{"compound": "Tl₂O₂ClI", "space_group": "Pmm2", "system": "+3.6% biaxial strain in the (001) plane, other dimensions held", "method": "PBEsol+D3", "density of states within about 0.2 eV of the Fermi level [states/eV per atom]": 0.133}
{"compound": "In2S3", "space_group": "R-3c", "system": "+1% biaxial strain in the (10-10) plane", "lab value": "unstrained In2S3 (R-3c): volume = 21.83 Å³/atom (diffraction)", "method": "WC", "volume [Å³/atom]": 22.7}
{"compound": "BiAsSe", "space_group": "C2/m", "system": "at 1 GPa", "method": "HSE06+D3(BJ)", "volume [Å³/atom]": 25.4}
{"compound": "rhombohedral double perovskite Ba₂BiSbO₆", "method": "SevenNet-l3i5+D3(BJ) (machine-learned potential)", "energy of formation [eV/atom]": -2.15}
{"compound": "Zr-Zn-In compound Zr₂ZnIn", "space_group": "Pmmm", "method": "PET-OMAD-S (machine-learned potential)", "remark": "without LO-TO splitting", "top optical phonon [cm-1]": 197}
{"compound": "In₃Ga₄P₄As₃", "space_group": "R3m", "method": "GGA-PBEsol", "energy of formation [eV/atom]": -0.24}
{"compound": "YLuVAsO₈", "space_group": "I4̄m2", "method": "GGA-PBEsol", "lowest optical phonon at the zone centre (negative if imaginary) [cm⁻¹]": 84.23, "mean electronic relative permittivity": 4.018, "long-wavelength refractive index (mean over directions)": 2.005, "birefringence (extraordinary less ordinary index)": 0.184}
{"compound": "barium cadmium sulfide BaCd₂S₃", "space_group": "Immm", "method": "GGA-PBEsol", "lowest optical phonon at the zone centre (negative if imaginary) [cm⁻¹]": -124.3}
{"compound": "magnesium mercury oxide MgHgO₂", "space_group": "P6₃/mmc", "method": "GGA-PBEsol", "mean electronic relative permittivity": 5.397, "mean lattice thermal conductivity at 300 K [W/(m K)]": 20.34, "lattice thermal conductivity across the c axis at 300 K [W/(m K)]": 17.71, "lattice thermal conductivity along the c axis at 300 K [W/(m K)]": 25.58, "mean lattice thermal conductivity at 300 K with a single isotope of each element [W/(m K)]": 20.83, "long-wavelength refractive index (mean over directions)": 2.323}
{"compound": "Mn-Rh-Pt-Ga compound MnRhPtGa", "space_group": "F4̄3m", "system": "on the lattice of MnRhPtAl", "method": "HSE", "remark": "without LO-TO splitting", "top optical phonon [cm-1]": 248}
{"compound": "cesium yttrium tin chloride CsYSnCl₆", "space_group": "P312", "system": "-2.25% biaxial strain in the (0001) plane", "method": "r²SCAN", "energy relative to the unstrained cell [meV/atom]": 2.963, "mean in-plane stress, positive in tension [GPa]": -0.558}
{"compound": "Zr-Ag-Ga compound Zr₂AgGa", "space_group": "Fm3̄m", "method": "PET-MAD-S 1.6 (machine-learned potential)", "remark": "without LO-TO splitting", "top optical phonon [cm-1]": 182}
{"compound": "tin silicide Sn₂Si₃", "space_group": "R3m", "method": "r²SCAN+SOC", "density of states within about 0.2 eV of the Fermi level [states/eV per atom]": 0.017}
{"compound": "K₅RbAu₄BrCl", "space_group": "Imm2", "method": "PBEsol+D3", "volume [Å³/atom]": 27.0}
{"compound": "Tl3TeBr", "space_group": "C2/m", "method": "rVV10", "volume [Å³/atom]": 36.9}
{"compound": "MgCdO2", "space_group": "R-3m", "system": "+0.8% biaxial strain in the (0001) plane", "method": "GGA-PBEsol", "energy relative to the unstrained cell [meV/atom]": 1.072, "mean in-plane stress, positive in tension [GPa]": 2.092}